- BaAuZnIn [R3m]: r2SCAN resistivity times mean free path, ρλ (in the basal plane) 14.95 10⁻¹⁶ Ω m², resistivity times mean free path, ρλ (along c) 23.55 10⁻¹⁶ Ω m²
- MoSe3TeZr [P3m1], -0.5% biaxial strain in the (0001) plane: r2SCAN+rVV10 lowest optical phonon at the zone centre (negative if imaginary) 19.65 cm⁻¹
- LuTaO4 (lutetium tantalum oxide) [C2/m]: r2SCAN lattice constant a 13.30 Å, lattice constant b 3.948 Å, lattice constant c 7.030 Å, density 7.890 g/cm³, mean distance to the nearest neighbour 1.959 Å, β of the conventional cell 106.7 °; vs lab value: LuTaO4 (phase not stated): density 9.75 g/cm³
- SrZrF6 (strontium zirconium fluoride) [Fm-3m]: LDA volume 21 Å³/atom
- intermetallic Ti4IrAu [P4/mmm]: HISS calculated band gap 0.0 eV
- hexagonal-diamond Ge, -1% uniaxial strain along [1-100]: LDA (remark: without LO-TO splitting) highest zone-center phonon frequency 301 cm-1; vs lab value: unstrained Ge (4-layer polytype, P63/mmc): highest zone-centre phonon 299 cm⁻¹ (powder, Raman)
- Cl6K2Si [Fm-3m]: PET-OMat-S (machine-learned potential) formation energy -1.7 eV/atom
- intermetallic Zr2AgAl3 [R-3m]: HISS calculated band gap 0.0 eV
- ScInPbCl6 (scandium indium lead chloride) [P312]: PBEsol mean electronic relative permittivity 3.937, long-wavelength refractive index (mean over directions) 1.984
- Hf2TiSe6 (hafnium titanium selenide) [R-3], -3% biaxial strain in the (0001) plane: r2SCAN+D3(BJ) strain normal to the (0001) plane 1.370 %
- Pb3MgSnTe5 (lead magnesium tin telluride) [R3m]: r2SCAN (remark: doubtful) mean electronic relative permittivity 20.30, long-wavelength refractive index (mean over directions) 4.505
- Ge3O4 [P2_1/c], +1.5% uniaxial strain along [001]: rVV10 (remark: without LO-TO splitting) highest zone-center phonon frequency 706 cm-1
- SnGe (tin germanide) [Pmna], +2% uniaxial strain along [010], other dimensions held: MS-B86bl calculated band gap 0.0 eV
- VFeCoGa [F-43m]: r2SCAN (remark: doubtful) density of states within about 0.2 eV of the Fermi level 0.621 states/eV per atom, mean Fermi velocity 2.094 10⁵ m/s, spin polarisation near the Fermi level 56.20 %, largest spin moment on one atom 1.142 μB
- Sr2MgS3 (strontium magnesium sulfide) [P-3m1]: rev-vdW-DF2 elastic constant C13 38.31 GPa, elastic constant C33 103.1 GPa, elastic constant C44 41.70 GPa, Poisson's ratio (Hill average) 0.260, longitudinal speed of sound in a polycrystal 5.461 km/s, transverse speed of sound in a polycrystal 3.109 km/s
- Gd6O12Te [R-3]: r2SCAN largest spin moment on one atom 6.901 μB
- As5In6Sb [P3m1]: M06-2X calculated band gap 2.3 eV
- Mn4S3Se [Cm], on the lattice of Cd4S3Se: PET-OMat-S (machine-learned potential) (remark: without LO-TO splitting) highest zone-center phonon frequency 234 cm-1
- MnAl [P4/mmm], at 10 GPa: r2SCAN (remark: doubtful; without LO-TO splitting) highest zone-center phonon frequency 362 cm-1
- Ti3Ta3Al2C4 (titanium tantalum aluminum carbide) [P-3m1]: PBEsol elastic constant C33 343.8 GPa, elastic constant C44 152.8 GPa, Poisson's ratio (Hill average) 0.199, longitudinal speed of sound in a polycrystal 6.809 km/s, transverse speed of sound in a polycrystal 4.173 km/s, elastic Debye temperature 587.0 K
- LiHg2AlSe4 (lithium mercury aluminum selenide) [I-4], +3% biaxial strain in the (110) plane, other dimensions held: LC-ωPBE+SOC calculated smallest direct gap 5.873 eV
- Cs2Cd2SnTe4 (cesium cadmium tin telluride) [C2/m], -1% uniaxial strain along [100]: HISS calculated smallest direct gap 2.103 eV
- intermetallic YNi4In [F-43m]: AM05+U density of states within about 0.2 eV of the Fermi level 0.689 states/eV per atom
- Al2Ga3N4Sb [Cm]: PBEsol formation energy -0.5 eV/atom
- Ti2S [P63/mmc]: HSE06 density of states within about 0.2 eV of the Fermi level 0.419 states/eV per atom
- AgAlTe2 (silver aluminum telluride) [Pmn2_1]: PET-MAD-S 1.6 (machine-learned potential) formation energy -0.4 eV/atom
- intermetallic V2Au [C2/m], -1.6% uniaxial strain along [001]: r2SCAN density of states within about 0.2 eV of the Fermi level 0.952 states/eV per atom, energy relative to the unstrained cell 1.272 meV/atom, uniaxial stress, positive in tension -1.658 GPa
- Mn5Si (manganese silicide) [R32]: HISS (remark: doubtful) lowest optical phonon at the zone centre (negative if imaginary) 97.93 cm⁻¹
- Zr2Se (zirconium selenide) [P6_3/mmc], +1% biaxial strain in the (11-20) plane: PET-MAD-S 1.6 (machine-learned potential) lowest optical phonon at the zone centre (negative if imaginary) 66.13 cm⁻¹
- SrAl4O7 (strontium aluminum oxide) [C2/c], -1% biaxial strain in the (001) plane: SCAN+rVV10 calculated smallest direct gap 4.469 eV; vs lab value: SrAl4O7 (C2/c): optical gap 5.11 eV (powder, doped with 15% Dy3+, combustion synthesis, UV absorption)
- Ge2O7Y2 [C2/m], +2% biaxial strain in the (001) plane, other dimensions held: r2SCAN energy relative to the unstrained cell 10.39 meV/atom, mean in-plane stress, positive in tension 5.681 GPa
- MgZnCd2Te3Se [Cm]: r2SCAN mean distance from Te to its 4 nearest neighbours 2.771 Å, mean distance from Se to its 4 nearest neighbours 2.627 Å